Q: What does DFT (r2SCAN) give for Ag2FeSnTe4 [I-42m]?
A: The mean atomic volume is 32 Å³/atom.

Task: estimate the r²SCAN+D4 result for β′-As2Te3.
Answer: mean atomic volume 29 Å³/atom
Experiment gives As2Te3 (C2/m) a volume of 28.45 Å³/atom (diffraction).

Q: What does DFT (r2SCAN) give for InSnO3 [P-31m, no. 162]?
A: The mean atomic volume is 17 Å³/atom.

Task: estimate the DFT (r2SCAN) result for Fe3Ni4H [I4mm, no. 107].
Answer: mean atomic volume 10 Å³/atom

Q: What does DFT (r2SCAN) give for two-layer pseudowollastonite (CaSiO3)?
A: The mean atomic volume is 13 Å³/atom.
In experiments on it, the volume is 13.27 Å³/atom (diffraction).

Task: estimate the DFT (r2SCAN) result for LaMgNi2Ge2 [P-3m1, no. 164].
Answer: mean atomic volume 18 Å³/atom

Q: What does r²SCAN+rVV10 give for Hg3BeSe4 [P-43m, no. 215]?
A: The mean atomic volume is 25 Å³/atom.

Q: What does HSEsol give for MgHgSe2 [I-42d, no. 122]?
A: The mean atomic volume is 27 Å³/atom.

Q: What does DFT (r2SCAN) give for Sc2CoGa8 [P4/mmm, no. 123]?
A: The mean atomic volume is 16 Å³/atom.

Q: What does r²SCAN+rVV10 give for In2AlBi3 [I-4m2, no. 119]?
A: The mean atomic volume is 36 Å³/atom.

Task: estimate the DFT (r2SCAN) result for BaRuO4 [P21/c, no. 14].
Answer: mean atomic volume 17 Å³/atom

Q: What does DFT (r2SCAN) give for BaSrCoN2 [C2/m, no. 12]?
A: The mean atomic volume is 20 Å³/atom.

Q: What does DFT (r2SCAN) give for Yb2Zn17 [R-3m, no. 166]?
A: The mean atomic volume is 16 Å³/atom.
Experimentally, it has a volume of 16.38 Å³/atom (diffraction).

Task: estimate the r²SCAN+rVV10 result for Ga3SiCN3 [P3m1, no. 156].
Answer: mean atomic volume 11 Å³/atom

Q: What does r²SCAN+rVV10 give for KTlS3 [Cmc21]?
A: The mean atomic volume is 26 Å³/atom.

Q: What does optB86b-vdW give for BiSe2 [C2/m, no. 12]?
A: The mean atomic volume is 28 Å³/atom.

Task: estimate the DFT (r2SCAN) result for Ag2HgSiSe2S2 [C2, no. 5].
Answer: mean atomic volume 24 Å³/atom

Q: What does DFT (r2SCAN) give for Fe6CoSi [R-3m, no. 166]?
A: The mean atomic volume is 11 Å³/atom.

Q: What does DFT (r2SCAN) give for Heusler MgPd2In?
A: The mean atomic volume is 17 Å³/atom.

Task: estimate the hybrid DFT (HSE06) result for MgCdSe2 [Pna21, no. 33].
Answer: mean atomic volume 28 Å³/atom

Q: What does r²SCAN+rVV10 give for NdHBr2 [P63/mmc, no. 194]?
A: The mean atomic volume is 24 Å³/atom.

Q: What does DFT (r2SCAN) give for RuBe2 [P63/mmc, no. 194]?
A: The mean atomic volume is 9 Å³/atom.

Q: What does DFT (r2SCAN) give for Pd5Te2 [C2/c, no. 15]?
A: The mean atomic volume is 18 Å³/atom.

Q: What does r²SCAN+rVV10 give for Th3C2O [Immm, no. 71]?
A: The mean atomic volume is 18 Å³/atom.